Simulation summary

| Compound | Space group | Case | lab value | Theory | Remark | Enthalpy of formation [eV per atom] |
|---|---|---|---|---|---|---|
| Ti2TaNbC3 (titanium tantalum niobium carbide) | P21/m | 2/2 superlattice | - | DFT (r2SCAN) | - | -0.9 |
| AuCu2S2 (gold copper sulfide) | I4/mmm | - | - | PET-OMat-S (machine-learned potential) | - | -0.1 |
| Ba4BiOSb | I4mm | - | - | DFT (r2SCAN) | - | -1.8 |
| LaPdGa2Ge (lanthanum palladium gallium germanide) | Imm2 | - | - | SCAN | doubtful: it includes the strain energy of another functional's geometry | -0.8 |
| TiCo2Si | Fm-3m | - | formation enthalpy -245 kJ/mol (give or take 0.018, at 298 K, by direct synthesis calorimetry) | DFT (r2SCAN) | - | -0.7 |
| AsB4P2Sb | Pm | 2/2 superlattice | - | DFT (r2SCAN) | - | -0.1 |
| Ga2Bi2SeS | P2/m | 2 + 2 superlattice | - | rev-vdW-DF2 | - | -0.4 |
| BaTaO3 (barium tantalum oxide) | Pm-3m | - | - | BEEF-vdW | - | -2.9 |
| CInOY | P63mc | - | - | DFT (LDA) | doubtful: it includes the strain energy of another functional's geometry | -1.3 |
| Yb2PdPtSb2 (ytterbium palladium platinum antimonide) | P-4m2 | 1/1 superlattice | - | hybrid DFT (HSE06) | - | -0.9 |
| intermetallic LaZr2Pd2 | I4/mmm | - | - | DFT-PBEsol | - | -0.5 |
| intermetallic Ti2TaNb | Pmm2 | 1/1 superlattice | - | DFT (r2SCAN) | - | 0.1 |
| Zr2Pd4ZnGa | P-3m1 | 1 + 1 superlattice | - | hybrid DFT (HSE06) | doubtful: it includes the strain energy of another functional's geometry | -0.8 |
| CsKNbVN4 | F-43m | 1 + 1 superlattice | - | AM05 | doubtful: it includes the strain energy of another functional's geometry | -0.7 |
| B2 AlPt | - | - | AlPt (P213): formation enthalpy -199.9 kJ/mol (quoted from the de Boer and Pretorius compilations) | hybrid DFT (HSE06) | - | -1.1 |
| CaYPd4Si2P2 | P4mm | 1 + 1 superlattice | - | BLYP | doubtful: it includes the strain energy of another functional's geometry | -0.8 |